DFT results

At the r2SCAN, at 300 K with vibrations level, Cr₄SiS₈ in #216 shows a r2SCAN volume at 300 K including vibrational effects of 18.25 A^3/atom.

At the r2SCAN, at 300 K with vibrations level, SnHfO₄ in #65 shows a r2SCAN volume at 300 K including vibrational effects of 12.44 A^3/atom.

At the r2SCAN, at 300 K with vibrations level, AlMoFe₂ in #225 shows a r2SCAN volume at 300 K including vibrational effects of 13.12 A^3/atom.

At the r2SCAN, at 300 K with vibrations level, InTi₄C₂ in #63 shows a r2SCAN volume at 300 K including vibrational effects of 14.02 A^3/atom.

At the r2SCAN, at 300 K with vibrations level, MoTi₄C₅ in #194 shows a r2SCAN volume at 300 K including vibrational effects of 10.21 A^3/atom.

At the r2SCAN, at 300 K with vibrations level, CoMoSi in #62 shows a r2SCAN volume at 300 K including vibrational effects of 12.54 A^3/atom.

According to r2SCAN, at 300 K with vibrations, Co₅Mg₂B₄ in #69 has a r2SCAN volume at 300 K including vibrational effects of 10.27 A^3/atom.

At the r2SCAN, at 300 K with vibrations level, CaAl4O7 in C2/c shows a r2SCAN volume at 300 K including vibrational effects of 12.52 A^3/atom. Experiment gives it a volume of 12.42 Å³/atom (295 K, diffraction).